Calculated properties

[rVV10] C₈H₈BrNS₂ (P2₁, No. 4): cell volume per atom = 11.9 Å³ per atom
[HSE06] ordered Ta₀.₅Nb₀.₅Sn₂ (I422, No. 97), +3% biaxial strain in the (110) plane: cell volume per atom = 23.1 Å³ per atom
[r2SCAN] AuTa₄ (Fmmm, No. 69): cell volume per atom = 17.9 Å³ per atom
[rVV10] C12H10Cl2ZnN2O4 (P-1): cell volume per atom = 10.4 Å³ per atom
[GFN1-xTB (tight binding)] AsGa₄NP₂ (Cm, No. 8), +1.5% uniaxial strain along [001]: cell volume per atom = 20.4 Å³ per atom
[rVV10] C₄H₉PO₄S (Pc, No. 7), +1% uniaxial strain along [001]: cell volume per atom = 10.8 Å³ per atom
[optB88-vdW] Cl₆CsNaTlY (F4̄3m, No. 216): cell volume per atom = 30.0 Å³ per atom
[r2SCAN] FeNZr₂ (P6₃/mmc, No. 194) (remark: doubtful): cell volume per atom = 15.2 Å³ per atom
[EAM (force field)] Co (P4₁32, No. 213), -3% biaxial strain in the (110) plane: cell volume per atom = 11.3 Å³ per atom [experiment: unstrained Co (Fm-3m): volume 11.17 Å³/atom (diffraction)]
[MACE-MPA-0 (machine-learned potential)] ordered Ba₀.₂₅Ca₀.₇₅Te (Cmmm, No. 65): cell volume per atom = 35.8 Å³ per atom
[r2SCAN] Cu₃NiRu₂W₂ (Pmmm, No. 47): cell volume per atom = 13.0 Å³ per atom
[r2SCAN] Cu₂LaLuO₆ (R32, No. 155), at 4 GPa: cell volume per atom = 10.8 Å³ per atom
[rev-vdW-DF2] Br₄Cl₂LaLu (C2, No. 5): cell volume per atom = 34.7 Å³ per atom
[r²SCAN+D3(BJ)] C₁₀H₆O₆ (C2/c, No. 15), at 0.5 GPa: cell volume per atom = 9.5 Å³ per atom [experiment: C10H6O6 (C2/c) at ambient pressure: volume 10.47 Å³/atom (296 K, diffraction)]
[PET-OMAD-S (machine-learned potential)] ordered Mg₀.₄Zn₀.₆S₀.₈Te₀.₂ (R3m, No. 160): cell volume per atom = 22.2 Å³ per atom
[PET-OMAD-S (machine-learned potential)] Cu₁₂InSn₂ (I4/m, No. 87): cell volume per atom = 13.3 Å³ per atom
[PBEsol] Co3Ga2Ge (Cmmm), spins ferromagnetic: cell volume per atom = 11.6 Å³ per atom
[r2SCAN] CaO₆PbSn₂ (Fm3̄m, No. 225): cell volume per atom = 13.3 Å³ per atom
[PBEsol] Al₂CaO₆Zr (R3, No. 146): cell volume per atom = 10.1 Å³ per atom
[GFN1-xTB (tight binding)] gamma-N₄Si₃ (Fd3̄m, No. 227), -0.8% uniaxial strain along [110]: cell volume per atom = 9.0 Å³ per atom [experiment: unstrained N4Si3 (P63/m): volume 10.40 Å³/atom (295 K, diffraction)]
[r²SCAN+D3(BJ)] ordered Hf₀.₈Ti₀.₂S₀.₂Se₁.₈ (Cm, No. 8): cell volume per atom = 24.2 Å³ per atom
[PBEsol] PdSn₃ (Pmmn, No. 59), +1% biaxial strain in the (001) plane: cell volume per atom = 23.0 Å³ per atom [experiment: unstrained PdSn3 (Cmce): volume 22.60 Å³/atom (diffraction)]
[PBEsol] MnO (R-3m), -1.2% biaxial strain in the (0001) plane: cell volume per atom = 10.3 Å³ per atom [experiment: unstrained MnO (Fm-3m): volume 11.02 Å³/atom (diffraction)]
[r2SCAN] KSScSe (R3m, No. 160): cell volume per atom = 24.6 Å³ per atom